Calculated properties

PET-OMat-S (machine-learned potential) predicts that tetragonal Ag9Li (No. 123) (remark: without LO-TO splitting) has a highest zone-center phonon frequency of 335 cm-1.

MACE-MPA-0 (machine-learned potential) gives orthorhombic RhIn2 (No. 36) (+3% [001] uniaxial strain) (remark: without LO-TO splitting) a highest zone-center phonon frequency of 192 cm-1.

PBEsol gives InGa4N2As3 (R3m) (at 6 GPa) (remark: without LO-TO splitting) a highest zone-center phonon frequency of 629 cm-1.

PBEsol gives fluorite-type platinum dialuminide (-1.2% [001] uniaxial strain) (remark: without LO-TO splitting) a highest zone-center phonon frequency of 309 cm-1.

Stillinger-Weber (force field) gives HgZn4Te5 (I-4m2) (at 6 GPa) (remark: without LO-TO splitting) a highest zone-center phonon frequency of 299 cm-1.

PBEsol gives CsCl-type potassium hydride (remark: without LO-TO splitting) a highest zone-center phonon frequency of 422 cm-1.

PBEsol gives Mg4S3Te (R3m) (remark: without LO-TO splitting) a highest zone-center phonon frequency of 387 cm-1.

AM05 predicts that cubic CdRuPdIn (No. 216) (remark: without LO-TO splitting) has a highest zone-center phonon frequency of 189 cm-1.

r²SCAN+D3(BJ) gives monoclinic diindium pentatelluride (No. 12) (remark: without LO-TO splitting) a highest zone-center phonon frequency of 203 cm-1.

LDA gives L12 Ag3In (+1.8% shear deformation between [110] and [001]) (remark: without LO-TO splitting) a highest zone-center phonon frequency of 166 cm-1.

HSE06+D3 gives PF5 (P63/mmc) (at 1.5 GPa) (remark: without LO-TO splitting) a highest zone-center phonon frequency of 1014 cm-1.

PET-OMat-S (machine-learned potential) predicts that rhombohedral Be3Zn2Se2Te3 (No. 160) (remark: without LO-TO splitting) has a highest zone-center phonon frequency of 520 cm-1.

r²SCAN gives tetragonal K2BaTa2O7 (No. 139) (external pressure of 16 GPa) (remark: without LO-TO splitting) a highest zone-center phonon frequency of 886 cm-1.

HISS+SOC predicts that orthorhombic Rb2Li4PSb (No. 25) (remark: without LO-TO splitting) has a highest zone-center phonon frequency of 462 cm-1.

r²SCAN gives CrB-type strontium monosilicide (remark: without LO-TO splitting) a highest zone-center phonon frequency of 341 cm-1.

PBEsol predicts that AlW2Mo5 (I4/mmm) (remark: without LO-TO splitting) has a highest zone-center phonon frequency of 324 cm-1.

PBEsol predicts that hexagonal TlScS2 (No. 194) (remark: without LO-TO splitting) has a highest zone-center phonon frequency of 360 cm-1.

HISS gives Pd2In3 (P-3m1) (+2% uniaxial strain along [11-20], other dimensions held) (remark: doubtful: differences from other cells or methods may come from unequal k-meshes, smearings or other settings; without LO-TO splitting) a highest zone-center phonon frequency of 186 cm-1.

PBEsol gives orthorhombic Al2NP (No. 31) (-2% isotropic strain within the (001) plane) (remark: without LO-TO splitting) a highest zone-center phonon frequency of 654 cm-1.

PBEsol gives rhombohedral Sr2AuAs (No. 166) (remark: without LO-TO splitting) a highest zone-center phonon frequency of 150 cm-1.

PBEsol predicts that NaCl-type sodium bromide (remark: without LO-TO splitting) has a highest zone-center phonon frequency of 137 cm-1. In experiments on NaBr (Fm-3m), the highest zone-centre phonon is 135 cm⁻¹ (film, far-infrared transmission).

PBEsol predicts that MnZrO3 (R-3) (remark: without LO-TO splitting) has a highest zone-center phonon frequency of 610 cm-1.

HSE06 predicts that orthorhombic ZrZnInAl (No. 47) (remark: without LO-TO splitting) has a highest zone-center phonon frequency of 300 cm-1.

r²SCAN predicts that W2CoNi (Pmm2) (on the lattice of W2RuNi) (remark: without LO-TO splitting) has a highest zone-center phonon frequency of 223 cm-1.